Simulation summary

1. monoclinic ordered W0.5Mo0.5O3 (No. 7), +3.6% shear strain between [001] and [010]: rSCAN calculated band gap 1.82 eV
2. monoclinic Ag2BiO3 (No. 7), +1.12% shear strain between [100] and [010]: mBJ calculated band gap 1.23 eV; vs lab value: Ag2BiO3 (Pnn2): optical gap = 1.25 eV (roughly, at an unstated temperature, by spectroscopic ellipsometry, on a polycrystal)
3. monoclinic ordered Sn0.5Ge0.5S0.5Te0.5 (No. 8), -2% uniaxial strain along [010]: PBE0@PBE calculated band gap 1.14 eV
4. monoclinic ordered Hf0.5Ti0.5O2 (No. 12): PBEsol calculated band gap 2.76 eV; vs lab value: Hf0.5Ti0.5O2 (orthorhombic, Pbcn): optical gap = 3.42 eV (film, annealed, indirect allowed transition, XPS Hf:Ti 0.38:0.62, optical absorption)
5. SnSSe, two-dimensional structure: HSEsol calculated band gap 1.66 eV
6. BiSbTe3, sheet, +1.5% biaxial strain in its plane: HSE06 calculated band gap 1.03 eV
7. monoclinic HfSiC2 (No. 8), +1.2% shear strain between [001] and [010]: PBEsol calculated band gap 0.78 eV
8. trigonal ordered In0.5Al0.25Ga0.25S0.25Se0.75 (No. 156): HSE06@PBE calculated band gap 1.32 eV
9. rhombohedral ScBi2TiO6 (No. 146): r2SCAN calculated band gap 0.00 eV
10. orthorhombic ordered Sn0.5Si0.5O2 (No. 20): HSE06@PBE calculated band gap 4.73 eV
11. alpha-quartz SiO2 (P3221), -4.5% biaxial strain in the (0001) plane: PBEsol calculated band gap 5.90 eV; vs lab value: unstrained SiO2 (quartz, P3121): band gap = 9.0 eV (approximate)
12. tetragonal KLaTi2O6 (No. 123), +2.4% biaxial strain in the (001) plane: LDA calculated band gap 1.58 eV
13. tetragonal SrLaCuO4 (No. 107): HSEsol calculated band gap 0.00 eV
14. GaAlSb2 (Cm): PBE0@PBE calculated band gap 1.54 eV
15. W2IrNi (Pmmm): LDA calculated band gap 0.00 eV
16. tetragonal Hf2TiC3 (No. 139): r2SCAN calculated band gap 0.00 eV
17. cubic SrSn2 (No. 212): PBE+D3(BJ) calculated band gap 0.00 eV
18. GaB3As2Sb2 (P3m1), at 12 GPa: LDA calculated band gap 0.00 eV
19. monoclinic Na6GeWO8 (No. 3), on the lattice of Na6SnWO8: HSE06 calculated band gap 4.60 eV
20. HfS2 (P42/nmc): PBE calculated band gap 0.63 eV; vs lab value: HfS2 (P-3m1): band gap = 1.96 eV (indirect)
21. germanium-II: LDA calculated band gap 0.00 eV
22. trigonal Ca3SnI8 (No. 156): optB88-vdW calculated band gap 2.28 eV
23. rhombohedral CdInAlO4 (No. 160): r2SCAN calculated band gap 1.37 eV
24. rhombohedral Hf3Ge3N8 (No. 146): PBE0@PBE calculated band gap 3.14 eV